Computed values

With HSE06, we obtain for tetragonal MgCd4Te5 (space group I-4m2) a calculated band gap of 1.79 eV. Experiment gives Cd2GeO4 (amorphous) an optical gap of 3.4 eV. Calculations on rhombohedral Cd2GeO4 (space group R-3) with HSE06 yield a calculated band gap of 3.08 eV. With HSE06, we obtain for cubic Mg6FeO8 (space group Fm-3m) a calculated band gap of 1.27 eV. In experiments on Ga2S3 (Cc), the optical gap is 3.44 eV (α, monoclinic). With r2SCAN, we obtain for monoclinic Ga2S3 (space group Cc) a calculated band gap of 2.31 eV. Calculations on orthorhombic TiSn7O16 (space group Immm) with HSE06 yield a calculated band gap of 3.39 eV. With PBE0, we obtain for tetragonal NaAuF4 (space group I4/mcm) a calculated band gap of 5.24 eV. As measured, Nd2O3 (P-3m1) has a band gap of 4.6 eV. With HSE06, we obtain for trigonal Nd2O3 (space group P-3m1) (remark: 4f levels left out) a calculated band gap of 5.26 eV. With HSE06, we obtain for rhombohedral In6TeO12 (space group R-3) a calculated band gap of 2.87 eV. Calculations on monoclinic Mg2CdSe3 (space group Cc) with HSE06 yield a calculated band gap of 2.89 eV. Calculations on orthorhombic BaZn2O3 (space group Cmc2_1) with HSE06 yield a calculated band gap of 3.53 eV. In experiments on BiGaTeO6 (P312), the band gap is 3.49 eV (298 K, UV-vis diffuse reflectance). Calculations on trigonal BiGaTeO6 (space group P-31c) with HSE06 yield a calculated band gap of 3.53 eV. Experiment gives CuScS2 (P3m1) a band gap of 2.05 eV (powder, diffuse reflection spectroscopy). With DD-r2SCANH with spin-orbit coupling, we obtain for CuScS2 (space group P3m1) a calculated band gap of 1.81 eV. Calculations on trigonal Pa3Ru9B2 (space group P-3m1) with r2SCAN yield a calculated band gap of 0.00 eV. With HSE06, we obtain for CdGa4P4S (space group R3m) a calculated band gap of 2.35 eV. With r2SCAN+U, we obtain for monoclinic Li3NiFe4O8 (space group C2/m) a calculated band gap of 1.07 eV. Calculations on tetragonal AgZn2AlSe4 (space group I-42m) with HSE06 yield a calculated band gap of 2.16 eV. With r2SCANh, we obtain for MoSb14O24 (space group P1) a calculated band gap of 3.95 eV. Calculations on wolframite InTaO4 with G0W0 with spin-orbit coupling yield a calculated band gap of 5.72 eV. Calculations on monoclinic Li2MnV(PO4)2 (space group P2_1/m) with HSE06 yield a calculated band gap of 3.77 eV. Calculations on LuMoO4 (space group C2/c) with r2SCAN0 yield a calculated band gap of 2.59 eV. Calculations on monoclinic SbO(PO4) (space group C2/c) with HSE06 yield a calculated band gap of 4.84 eV. With r2SCAN+rVV10, we obtain for ZnIn2Se2S2 (space group P-42m) a calculated band gap of 1.54 eV. Experiment gives CuGaTe2 (I-42d) a band gap of 1.24 eV (300 K, p-type). Calculations on chalcopyrite CuGaTe2 with DD-r2SCANH with spin-orbit coupling yield a calculated band gap of 1.08 eV. In the lab, SrPd2As2 (I4/mmm) shows a band gap of 0 eV (ThCr2Si2 type, collapsed tetragonal, a metal, no gap). Calculations on tetragonal SrPd2As2 (space group I4/mmm) with r2SCAN yield a calculated band gap of 0.00 eV. In the lab, Li2ZnSnS4 (Pc) shows a band gap of 2.87 eV (powder, diffuse reflectance). Calculations on Li2ZnSnS4 (space group Pc) with DD-RSH-CAM with spin-orbit coupling yield a calculated band gap of 4.21 eV. With r2SCAN+rVV10, we obtain for monoclinic Sr2Mg2Sb3 (space group C2/m) a calculated band gap of 0.53 eV. Calculations on trigonal CaZn7O8 (space group P3m1) with HSE06 yield a calculated band gap of 2.80 eV. Experimentally, Sr5Ta4O15 (P-3m1) has a band gap of 4.75 eV (powder). With HSE06, we obtain for trigonal Sr5Ta4O15 (space group P-3c1) a calculated band gap of 5.00 eV. Calculations on monoclinic Ba3Si2As4 (space group C2/c) with DD-r2SCANH with spin-orbit coupling yield a calculated band gap of 1.51 eV. With HSE06, we obtain for hexagonal SrTa4O11 (space group P6_322) a calculated band gap of 5.12 eV. With r2SCAN, we obtain for hexagonal Ba3CrSe5 (space group P6_3/mcm) a calculated band gap of 0.00 eV. Calculations on NaGeSbTe3 (space group P3m1) with DD-r2SCANH with spin-orbit coupling yield a calculated band gap of 0.82 eV.